{"compound": "ordered AlP0.2As0.8", "space_group": "R3m, #160", "method": "GFN1-xTB (tight binding)", "remark": "without LO-TO splitting", "highest optical phonon frequency at Γ [1/cm]": 418}
{"compound": "Cu3In2AlO6", "space_group": "C2/m, #12", "system": "+3% uniaxial strain along [001]", "method": "PBEsol+D3", "volume per atom [Å^3/atom]": 12.3}
{"compound": "Au2SiP2", "space_group": "Cmcm, #63", "method": "PBE", "density of states within about 0.2 eV of the Fermi energy [states/eV per atom]": 0.331}
{"compound": "CdFeO2", "space_group": "P4/mmm", "method": "SevenNet-l3i5 (machine-learned potential)", "Voigt–Reuss–Hill shear modulus [GPa]": 37.73, "polycrystalline Young's modulus (Hill) [GPa]": 103.6, "C11 [GPa]": 253.0, "C12 [GPa]": 164.4, "C13 [GPa]": 73.46, "C33 [GPa]": 162.9}
{"compound": "rutile-type SiO2", "observed": "optical gap 8.75 eV (single crystal, 290 K, optical absorption threshold)", "method": "PBEsol", "theoretical bandgap energy [eV]": 5.47}
{"compound": "ordered AlIn0.5Ga0.5O3", "space_group": "P-3m1, #164", "method": "MACE-MPA-0+D3(BJ) (machine-learned potential)", "lowest zone-center optical phonon frequency (negative if imaginary) [1/cm]": 96.11}
{"compound": "WSeTe", "space_group": "Pm, #6", "method": "PBE+D3(BJ)", "ΔEf [eV per atom]": -0.24}
{"compound": "Al2Ga3N5", "space_group": "R3m", "method": "r2SCAN+SOC", "remark": "doubtful: it includes the strain energy of another functional's geometry", "ΔEf [eV per atom]": -1.03}
{"compound": "PbGe3O8", "space_group": "Cmmm, #65", "system": "on the lattice of PbSi3O8", "method": "PBE", "average nearest-neighbor distance [angstrom]": 1.852, "average of the 6 shortest interatomic distances from the Ge site [angstrom]": 1.858}
{"compound": "HfPtSe4", "space_group": "P-3m1, #164", "system": "-2.25% biaxial strain in the (0001) plane", "method": "LAK", "theoretical bandgap energy [eV]": 0.38}
{"compound": "WMoTe4", "system": "sheet, +1.2% biaxial strain in its plane", "method": "PBEsol", "remark": "doubtful", "density of states within about 0.2 eV of the Fermi energy [states/eV per atom]": 0.177}
{"compound": "YZnNi4", "space_group": "Cmmm, #65", "method": "PBEsol", "ΔEf [eV per atom]": -0.39}
{"compound": "CdMn3S4", "space_group": "P-3m1", "system": "at 1.5 GPa", "method": "PBEsol", "total magnetic moment per atom [μ_B/atom]": 0.62}
{"compound": "NiFe", "space_group": "P-6m2, #187", "observed": "NiFe (tetrataenite, P4/mmm): density 8.275 g/cm³ (calculated from cell)", "method": "PBEsol", "unit-cell parameter a [angstrom]": 2.473, "unit cell dimension c [angstrom]": 4.061, "volumetric mass density [g/cm³]": 8.845, "average nearest-neighbor distance [angstrom]": 2.473}
{"compound": "ordered Ga0.25Sc0.25In0.5N", "space_group": "Cm, #8", "method": "LAK", "electron effective mass [m_e]": 0.17}
{"compound": "ordered SrBiO2Br0.5Cl0.5", "space_group": "Amm2, #38", "system": "-2.25% biaxial strain in the (001) plane", "method": "HSE06@PBE", "theoretical bandgap energy [eV]": 4.39}
{"compound": "V2W2SSe7", "space_group": "P3m1", "system": "on the lattice of Nb2W2SSe7", "method": "r2SCAN+D3(BJ)-ATM", "total magnetic moment per atom [μ_B/atom]": 0.16}
{"compound": "K5NaS3", "space_group": "P-62m, #189", "method": "PBE", "ΔEf [eV per atom]": -0.89}
{"compound": "InGaAlN3", "space_group": "Cm, #8", "system": "+3% biaxial strain in the (001) plane", "method": "PBEsol", "electron effective mass [m_e]": 0.14}
{"compound": "zinc-blende AlAs", "system": "-3% biaxial strain in the (001) plane", "observed": "unstrained AlAs (zinc blende, F-43m): highest zone-centre phonon 363 cm⁻¹ (Raman)", "method": "PBEsol", "remark": "without LO-TO splitting", "highest optical phonon frequency at Γ [1/cm]": 372}
{"compound": "TiTaCo6", "space_group": "P4/mmm, #123", "method": "PBEsol", "density of states within about 0.2 eV of the Fermi energy [states/eV per atom]": 1.058}
{"compound": "ordered Sc0.5In0.5N", "space_group": "R-3m, #166", "method": "PBE", "theoretical bandgap energy [eV]": 1.88}
{"compound": "TiO2", "space_group": "P3121", "system": "-1% biaxial strain in the (0001) plane", "method": "GFN1-xTB (tight binding)", "energy relative to the unstrained structure [meV per atom]": 0.636, "half-trace of the in-plane stress tensor (compression negative) [GPa]": -0.595}
{"compound": "TiPb2TaO6", "space_group": "P4/mmm, #123", "system": "at 12 GPa", "method": "PBE", "density of states within about 0.2 eV of the Fermi energy [states/eV per atom]": 0.278, "spin polarization near the Fermi level [%]": 4.73, "largest local spin magnetic moment μ_spin [μ_B]": 0.099}